W2NbTa in C2/m, C2/m-ordered, unlike-pair fraction 67%
functional: revPBE
remark: doubtful: it includes the strain energy of another functional's geometry
energy relative to the ordered P2/m structure: -6.794 meV per atom

Ga4Ge3 in C2/m
functional: PBE
mean distance between the Ga site and its first-shell neighbors: 3.071 Å

ZnMgO2 in Pmc21
functional: LDA
Hill shear modulus: 40.35 GPa
Young's modulus (Voigt–Reuss–Hill average): 110.5 GPa

AlInPAs in P3m1, -1% equibiaxial strain in (0001)
functional: PBE0@PBE
calculated energy gap: 2.65 eV

MnBaP2O7 in P-1
functional: PBE+U
E_form: -2.93 eV atom⁻¹

CrMoSb4 in P2/m
functional: PBEsol
E_form: 0.13 eV atom⁻¹

Ga4Te3S in P3m1
functional: PBE0@PBE
calculated minimum direct band gap: 1.264 eV

cubic TiBaO3 in Pm-3m, at p = 4 GPa
functional: LDA
volume: 12.1 Å^3/atom
measured: TiBaO3 (Pm-3m) at ambient pressure: volume 12.87 Å³/atom (diffraction)

YNaS2 in R-3m
functional: RPBE
volume: 23.9 Å^3/atom
measured: volume 22.49 Å³/atom (302 K, diffraction)

rutile-type RuO2, at p = 3 GPa
functional: PBEsol
DOS within ~0.2 eV of EF: 0.551 states/eV per atom

CuBe2As2 in P-3m1
functional: LDA
remark: without LO-TO splitting
maximum zone-center phonon frequency (no LO-TO splitting): 465 cm⁻¹

Ge4OS3 in Pm
functional: HSE06@PBE
calculated minimum direct band gap: 1.895 eV

W3S4Se2, sheet, +1.5% uniaxial strain along a shortest lattice vector
functional: PBEsol
strain energy per atom: 2.666 meV per atom
uniaxial membrane stress (negative in compression): 1.976 N/m

MoW2Si6 in C222, +1% equibiaxial strain in (100)
functional: PBEsol
calculated energy gap: 0.00 eV

Ge2Si in P3m1
functional: PBE
Debye temperature (elastic): 408.6 K

LuYAl2O6 in R32
functional: PBEsol
volume: 10.0 Å^3/atom

MoSnS4 in P2/m
functional: LDA
DOS within ~0.2 eV of EF: 0.404 states/eV per atom

WNbTe3S, sheet, at the lattice parameters of NbWSe3S
functional: PBE
E_vac − EF: 4.65 eV

InBP2 in R3m, +2% equibiaxial strain in (0001), other strain components zero
functional: r²SCAN
calculated energy gap: 0.26 eV

NiFeI4 in C2/m
functional: vdW-DF-cx
net magnetic moment μ: 1.00 μB per atom

Y2Tl2S3O in Pm, +2% equibiaxial strain in (001)
functional: HSE06@PBE
calculated minimum direct band gap: 2.546 eV

NiFeMnO4 in Imma, at p = 7.5 GPa
functional: PBE
DOS within ~0.4 eV of EF: 0.345 states/eV per atom
highest spin moment of any atom: 3.082 Bohr magnetons

scrutinyite-type SnO2
functional: PBE0@PBE
calculated energy gap: 3.75 eV
measured: SnO2 (Pbcn): band gap 3.74 eV (film, optical transmission)

ZnSiN2 in P3m1
functional: PBE+D2
volume: 10.6 Å^3/atom

MgB2 in P6/mmm, at the lattice parameters of HoB2
functional: PBE
c13: -21.79 GPa
c33: 151.9 GPa
c44: 27.38 GPa
Poisson's ratio (Voigt–Reuss–Hill average): 0.114
polycrystalline longitudinal sound velocity: 8.349 km/s
polycrystalline transverse sound velocity: 5.511 km/s

Zn3Ca2O5 in Immm, at p = 4 GPa
functional: PBE
a-axis lattice constant: 3.149 Å
lattice constant b: 4.182 Å
c lattice constant: 18.14 Å
mass density: 4.953 g/cm^3
avg. NN distance rNN: 2.079 Å

fluorite-type ScH2 in Fm-3m
functional: r²SCAN
volume: 9.1 Å^3/atom
measured: volume 9.12 Å³/atom (diffraction)

Au2Ag2TeSe in Amm2
functional: PBE
E_form: 0.00 eV atom⁻¹

MgAu2 in I4/mmm
functional: MACE-MPA-0 (machine-learned potential)
bulk modulus B0: 94 GPa

Ti2AlCuO6 in R3
functional: r²SCAN
remark: doubtful
orientationally averaged electronic relative permittivity εr,∞: 8.156
polarization-averaged long-wavelength refractive index: 2.856

Heusler Co2MnSi
functional: PBEsol
DOS within ~0.2 eV of EF: 0.300 states/eV per atom
average band velocity magnitude at EF: 5.208 10⁵ m/s
spin polarization around the Fermi energy: 97.05 %
highest spin moment of any atom: 2.935 Bohr magnetons
free-carrier plasma energy averaged over all directions: 4.672 eV
orientation-averaged ρλ product: 12.74 10⁻¹⁶ Ω m²
measured: ordered moment 3.57 μB (Heusler, for Mn)

MgSnN2 in P3m1, -0.8% biaxial strain in the (11-20) plane
functional: WC
volume: 14.3 Å^3/atom